| Crystal | Symmetry | Case | Theory | Remark | Result | measured |
|---|---|---|---|---|---|---|
| ordered ZnSe0.5Te0.5 | P3m1 | - | MACE-MPA-0 (machine-learned potential) | - | isotropic shear modulus μ (Hill approximation) 21.70 GPa; VRH Young's modulus 56.68 GPa; C11 79.69 GPa; C12 38.82 GPa; C13 26.36 GPa; C33 95.38 GPa | - |
| SSeTeZn3 | P3m1 | - | Stillinger-Weber (force field) | - | isotropic shear modulus μ (Hill approximation) 35.59 GPa; VRH Young's modulus 94.71 GPa; C11 163.0 GPa; C12 80.63 GPa; C13 59.76 GPa; C33 126.1 GPa | - |
| BaO6SnTi2 | I4mm | - | MACE-MPA-0+D3(BJ) (machine-learned potential) | doubtful: it relaxed to a cell whose proportions differ from the given one's by over 8% | isotropic shear modulus μ (Hill approximation) 32.28 GPa; VRH Young's modulus 80.31 GPa; C11 237.0 GPa; C12 48.21 GPa; C13 49.47 GPa; C33 25.11 GPa | - |
| zinc-blende indium monoantimonide | F-43m | - | LDA | - | isotropic shear modulus μ (Hill approximation) 22.57 GPa; VRH Young's modulus 58.28 GPa; C11 66.59 GPa; C12 36.45 GPa; C44 29.59 GPa; Poisson's ratio from the Hill-averaged bulk and shear moduli 0.291 | shear modulus 22.1 GPa (isotropic average of measured elastic constants), Young's modulus 61.9 GPa (zincblende, isotropic polycrystal average), C11 67.2 GPa (zincblende, 298 K), C12 37.88 GPa (sphalerite, single crystal, extrapolated to 0 K), C44 30.1 GPa (zincblende), Poisson's ratio 0.298 (isotropic average of measured elastic constants) |
| W | Im-3m | - | CHGNet 0.3.0 (machine-learned potential) | - | isotropic shear modulus μ (Hill approximation) 53.55 GPa; VRH Young's modulus 150.5 GPa; C11 321.0 GPa; C12 235.5 GPa; C44 62.25 GPa; Poisson's ratio from the Hill-averaged bulk and shear moduli 0.405 | shear modulus 153 GPa (bcc), Young's modulus 410 GPa (bcc, 293 K), C11 502 GPa (single crystal, 298 K), C12 198 GPa (cubic, single crystal, 293 K), C44 151.4 GPa (single crystal), Poisson's ratio 0.2799 (cubic, 298 K) |
| BiO6Sn2Ta | R-3 | - | SevenNet-0 (machine-learned potential) | - | isotropic shear modulus μ (Hill approximation) 24.88 GPa; VRH Young's modulus 67.15 GPa; C11 132.8 GPa; C12 104.1 GPa; C13 48.10 GPa; C33 72.95 GPa | - |
| Al5InP6 | P3m1 | - | PET-OMAD-S+D3(BJ) (machine-learned potential) | - | isotropic shear modulus μ (Hill approximation) 39.58 GPa; VRH Young's modulus 102.7 GPa; C11 145.0 GPa; C12 58.05 GPa; C13 48.68 GPa; C33 157.5 GPa | - |
| ordered Ba0.5Ca0.5HfO3 | P4/mmm | - | LDA | - | isotropic shear modulus μ (Hill approximation) 96.29 GPa; VRH Young's modulus 246.6 GPa; C11 391.2 GPa; C12 90.24 GPa; C13 81.61 GPa | - |
| AlCr3N | Pm-3m | at the lattice parameters of Cr3GaN | MACE-MPA-0 (machine-learned potential) | - | isotropic shear modulus μ (Hill approximation) 76.14 GPa; VRH Young's modulus 206.2 GPa; C11 397.3 GPa; C12 154.8 GPa; C44 55.25 GPa; Poisson's ratio from the Hill-averaged bulk and shear moduli 0.354 | - |
| ordered In0.125Ga0.25Al0.625N | P-42m | - | PET-OMat-S (machine-learned potential) | - | isotropic shear modulus μ (Hill approximation) 108.8 GPa; VRH Young's modulus 270.4 GPa; C11 268.7 GPa; C12 127.3 GPa; C13 131.8 GPa; C33 257.0 GPa | - |
| ordered Mg0.75Zn0.25O | P4/mmm | - | rigid-ion Morse (force field) | - | isotropic shear modulus μ (Hill approximation) 103.5 GPa; VRH Young's modulus 258.8 GPa; C11 313.5 GPa; C12 94.86 GPa; C13 109.4 GPa; C33 302.0 GPa | - |
| In2N8Sc5Y | R3m | - | SevenNet-l3i5+D3(BJ) (machine-learned potential) | - | isotropic shear modulus μ (Hill approximation) 109.3 GPa; VRH Young's modulus 275.6 GPa; C11 350.3 GPa; C12 119.3 GPa; C13 111.7 GPa; C33 341.3 GPa | - |
| aluminum orthoniobate | P21 | - | MACE-MPA-0 (machine-learned potential) | - | isotropic shear modulus μ (Hill approximation) 81.01 GPa; VRH Young's modulus 213.2 GPa; Poisson's ratio from the Hill-averaged bulk and shear moduli 0.316; polycrystalline P-wave velocity 7.766 km/s; transverse elastic wave velocity in the polycrystal 4.029 km/s; Debye temperature from elastic constants 619.1 K | - |
| Hg3S2Se | P3m1 | - | Stillinger-Weber (force field) | - | isotropic shear modulus μ (Hill approximation) 22.21 GPa; VRH Young's modulus 59.56 GPa; C11 93.90 GPa; C12 49.17 GPa; C13 44.28 GPa; C33 97.93 GPa | - |
| ceria (CeO2) | Fm-3m | - | PET-OMat-S (machine-learned potential) | - | isotropic shear modulus μ (Hill approximation) 70.93 GPa; VRH Young's modulus 187.3 GPa; C11 334.8 GPa; C12 93.36 GPa; C44 48.95 GPa; Poisson's ratio from the Hill-averaged bulk and shear moduli 0.320 | shear modulus 82.7 GPa (cubic fluorite, ceramic, ultrasonic shear sound speed and XRD density), Young's modulus 200 GPa (ceramic, 297 K), C11 403 GPa (Brillouin scattering), C12 105 GPa (Brillouin scattering), C44 60 GPa (fluorite, single crystal, 298 K), Poisson's ratio 0.3 (fluorite) |
| CCu3Se | Pmmm | - | SevenNet-l3i5 (machine-learned potential) | - | isotropic shear modulus μ (Hill approximation) 27.07 GPa; VRH Young's modulus 73.85 GPa | - |
| Al4NPAs2 | R3m | - | GFN1-xTB (tight binding) | - | isotropic shear modulus μ (Hill approximation) 25.09 GPa; VRH Young's modulus 67.49 GPa; C11 110.3 GPa; C12 64.33 GPa; C13 42.06 GPa; C33 135.6 GPa | - |
| InLa2O6Sc | P4/mmm | - | MACE-MPA-0 (machine-learned potential) | - | isotropic shear modulus μ (Hill approximation) 74.88 GPa; VRH Young's modulus 193.6 GPa; C11 259.7 GPa; C12 135.0 GPa; C13 79.54 GPa; C33 296.1 GPa | - |
| rock-salt AgF | Fm-3m | - | PET-OMat-S (machine-learned potential) | - | isotropic shear modulus μ (Hill approximation) 2.69 GPa; VRH Young's modulus 7.95 GPa; C11 68.18 GPa; C12 51.92 GPa; C44 0.99 GPa; Poisson's ratio from the Hill-averaged bulk and shear moduli 0.477 | - |
| O6SrTi3 | P4/mmm | - | MACE-MPA-0 (machine-learned potential) | - | isotropic shear modulus μ (Hill approximation) 26.64 GPa; VRH Young's modulus 76.13 GPa; C11 292.8 GPa; C12 147.8 GPa; C13 105.5 GPa; C33 303.7 GPa | - |
| GeHfO6Sr2 | Fm-3m | at a pressure of 5 GPa | PBEsol | - | isotropic shear modulus μ (Hill approximation) 118.7 GPa; VRH Young's modulus 299.4 GPa; C12 116.2 GPa; C44 107.0 GPa | - |
| Hf2LiO6Y | P4/mmm | - | MACE-MPA-0 (machine-learned potential) | - | isotropic shear modulus μ (Hill approximation) 67.10 GPa; VRH Young's modulus 177.6 GPa; C11 313.7 GPa; C12 70.35 GPa; C13 99.97 GPa; C33 344.6 GPa | - |
| CCdSc3 | Pm-3m | - | PET-MAD-S 1.6 (machine-learned potential) | - | isotropic shear modulus μ (Hill approximation) 76.21 GPa; VRH Young's modulus 179.1 GPa; C11 201.9 GPa; C12 36.86 GPa; C44 72.25 GPa; Poisson's ratio from the Hill-averaged bulk and shear moduli 0.175 | - |
| S2SeZn3 | I-4m2 | - | PBE+D3(BJ) | - | isotropic shear modulus μ (Hill approximation) 30.74 GPa; VRH Young's modulus 80.69 GPa; C11 121.9 GPa; C12 34.61 GPa; C13 59.30 GPa | - |